{"formula": "ordered InP0.4As0.2Sb0.4", "sg": "I-4m2", "xc": "PET-OMAD-S+D3(BJ) (machine-learned potential)", "elastic tensor component C44 [GPa]": 30.61, "Poisson's ratio (Voigt–Reuss–Hill average)": 0.328, "empirical Vickers hardness estimate [GPa]": 3.297, "longitudinal sound velocity vl (polycrystalline) [km/s]": 3.916, "vt (polycrystal) [km/s]": 1.980, "elastic-constant Debye temperature TD [K]": 216.5}
{"formula": "AgAuGa8", "sg": "C222", "xc": "r²SCAN", "V/N [Å³ per atom]": 18.5}
{"formula": "gallium(III) sulfide", "sg": "Cm", "case": "under uniaxial strain of -0.8% in the [001] direction", "xc": "GGA-PBEsol", "electron effective mass [mₑ]": 0.30}
{"formula": "CsFeF6", "sg": "R-3", "xc": "HSE", "remark": "doubtful: it includes the strain energy of another functional's geometry", "formation energy [eV per atom]": -2.12}
{"formula": "Sr2FeCuP2", "sg": "P-6m2", "xc": "r²SCAN", "remark": "not the ground state", "V/N [Å³ per atom]": 21.3}
{"formula": "Ca5MgTe5S", "sg": "Cm", "case": "+0.75% biaxial strain parallel to (100)", "xc": "vdW-DF-cx", "calculated bandgap energy [eV]": 1.82}
{"formula": "NiIr7", "sg": "I4/mmm", "xc": "WC", "DOS within ~0.2 eV of EF [states/eV per atom]": 1.168}
{"formula": "ordered Hf0.5Zr0.5Se0.5S2.5", "sg": "Pm", "xc": "LDA", "direction-averaged hole mass mh (harmonic mean) [mₑ]": 0.613}
{"formula": "V4WC4O", "sg": "R-3m", "xc": "PET-MAD-S 1.6 (machine-learned potential)", "minimum optical phonon frequency ω_min at the Γ point (imaginary modes negative) [cm-1]": 74.12}
{"formula": "Mo2CuCo5", "sg": "Amm2", "xc": "GGA-PBEsol", "spectral reflectance at 589 nm [%]": 67.13, "589 nm refractive index": 4.205, "k at 589 nm": 4.906, "193 nm refractive index": 1.061, "k at 193 nm": 1.995}
{"formula": "cesium vanadium trichloride", "sg": "P63/mmc", "case": "+1% biaxial strain parallel to (0001)", "expt.": "unstrained CsVCl3 (P63/mmc): ordered moment = 1.97 μB (for V, neutron diffraction)", "xc": "vdW-DF2", "remark": "doubtful: the run may have ended in a false, metastable or unconverged electronic or spin state", "largest on-site spin moment [μ_B]": 2.109}
{"formula": "Cs2NiTeO6", "sg": "P-3m1", "case": "at 8 GPa", "xc": "PBEsol+DMFT", "largest lasting magnetic moment of any d shell in the paramagnetic regime [μ_B]": 0.037, "max. instantaneous d moment [μ_B]": 1.174}
{"formula": "Cu4Cd2HfSnS8", "sg": "Amm2", "case": "uniaxial [100] strain of +1.6%, laterally clamped", "xc": "HSE", "calculated bandgap energy [eV]": 1.63}
{"formula": "V4N", "sg": "Pm-3m", "xc": "SevenNet-0 (machine-learned potential)", "bulk modulus [GPa]": 323}
{"formula": "Hg3Be2Se3Te2", "sg": "R3m", "case": "at 4 GPa", "xc": "r²SCAN", "ρ_calc [g/cc]": 8.374, "average nearest-neighbor distance [Å]": 2.606, "mean Hg-site bond distance (CN = 6) [Å]": 2.925}
{"formula": "NaLaPb2O6", "sg": "P4/mmm", "xc": "SCAN", "remark": "doubtful: it includes the strain energy of another functional's geometry", "formation energy [eV per atom]": -1.74}